Computed values

## gamma-Nb4N3, P = 4 GPa
SevenNet-l3i5 (machine-learned potential) results
atomic volume: 12.0 Å^3/atom

## orthorhombic Hf3NbO8 (No. 38)
SevenNet-l3i5 (machine-learned potential) results
remark: without LO-TO splitting
highest Γ-point phonon frequency: 674 cm⁻¹

## rhombohedral In2NP (No. 160)
GGA-PBE results
atomic volume: 21.0 Å^3/atom

## 3R-CaSi2 (No. 166), (0001) biaxial strain, ε = +2.4%
r²SCAN results
lowest zone-center optical phonon frequency (negative if imaginary): 163.7 cm⁻¹

## fluorite-type NbH2 (No. 225)
r²SCAN results
atomic volume: 7.8 Å^3/atom
expt.: volume = 7.92 Å³/atom (diffraction)

## orthorhombic In2AlP2Sb (No. 44)
AM05 results
atomic volume: 26.9 Å^3/atom

## GaAlN2 (P-6m2)
r²SCAN results
ΔEf: -0.92 eV/atom

## orthorhombic La2LuAl3O9 (No. 65), P = 6 GPa
GGA-PBE results
hole eff. mass (directional harmonic avg.): 0.861 m_e

## cubic AuScZn2 (No. 225)
GGA-PBEsol results
D_calc: 9.825 g/cm³
average nearest-neighbor distance: 2.735 Å
cell parameter a: 6.316 Å
avg. NN distance at the Sc site (8 neighbors): 2.735 Å

## Ba2WVO6 (Fm-3m)
PBE+U results
cell parameter a: 8.239 Å

## ScGaAl2N4 (P3m1)
HSE results
calculated smallest direct gap: 4.235 eV

## Li2AuGe (F-43m)
PBE+D3 results
atomic volume: 14.4 Å^3/atom
expt.: volume = 14.68 Å³/atom (diffraction)

## rhombohedral Co2PtNi2 (No. 160), (0001) biaxial strain, ε∥ = +2.4%, ε⊥ = 0
EAM (force field) results
ΔE vs. the undeformed cell: 16.37 meV/atom
mean in-plane normal stress in the tension-positive convention: 8.682 GPa

## orthorhombic Li2CdSiO4 (No. 20), under uniaxial strain of +1.5% in the [001] direction
HSE06@PBE results
calculated smallest direct gap: 4.470 eV

## B11 TiCu, (001) biaxial strain, ε∥ = +2.25%, ε⊥ = 0
GGA-PBEsol results
DOS near EF (about ±0.2 eV): 0.627 states/eV per atom
⟨vF⟩: 3.698 10⁵ m/s
ΔE vs. the undeformed cell: 11.12 meV/atom
mean in-plane normal stress in the tension-positive convention: 6.401 GPa

## SnSSe, 2D form
GGA-PBE results
calculated band-gap energy: 1.02 eV